DFT results

We ran GGA-PBEsol on Sn₂Cd₂AsSb₃ [C2] and found that its computed electronic band gap is 0.00 eV.
Experimentally, KLaS2 (R-3m) has a band gap of 3.82 eV (doped, band edge in photoluminescence excitation). When KLaS2 [R-3m] is calculated with PBEsol+D3, the computed electronic band gap is 2.51 eV.
When GaNi₅P [P4/mmm] is calculated with HSE12, the computed electronic band gap is 0.00 eV.
We ran optPBE-vdW on Al₂Zn₅Ca₂ [P4/mmm] and found that its computed electronic band gap is 0.00 eV.
When Y5FeAg4 [P4/mmm] is calculated with PBEsol+DMFT, the computed electronic band gap is 0.00 eV.
When PbHgSrBa [F-43m] is calculated with r2SCAN+rVV10, the computed electronic band gap is 0.15 eV.
When HfAg₂Se₃ [C2/m] is calculated with HSE, the computed electronic band gap is 1.67 eV.
Measurements on Ru2Si3 (low-temperature, Pbcn) find a band gap of 0.7 eV (thermal gap, approximate). We ran GGA-PBEsol on Ru2Si3 [P-3m1] and found that its computed electronic band gap is 0.00 eV.
When PdCsBr₃ [P6₃/mmc] is calculated with r²SCAN, the computed electronic band gap is 0.00 eV.
Experiment gives unstrained TiO2 (brookite, Pbca) a band gap of 3.2 eV. We ran B3LYP on brookite titanium dioxide [Pbca] (applied [010]–[001] shear of +4.5%) and found that its computed electronic band gap is 4.22 eV.
When Cs2LiInCl6 [Fm-3m] is calculated with r2SCANh, the computed electronic band gap is 4.34 eV.
We ran HSE12s on orthorhombic Re₂U (under biaxial strain of +3% in the (001) plane, other dimensions fixed) and found that its computed electronic band gap is 0.00 eV.
We ran MS0 on Zn₇PbO₈ [P3m1] and found that its computed electronic band gap is 1.55 eV.
We ran r2SCAN+D3(BJ) on Sc₂Y₃SiTe₅ [C2/m] (+1.6% biaxial strain parallel to (010)) and found that its computed electronic band gap is 0.00 eV.
Experimentally, unstrained SiC (4H, P63mc) has a band gap of 3.3 eV (approximate). When 4H-silicon carbide (applied [1-100]–[0001] shear of +2.4%) is calculated with HSE, the computed electronic band gap is 3.06 eV.
We ran PBEsol0 on Sc₄Ba₃O₉ [R-3] and found that its computed electronic band gap is 5.82 eV.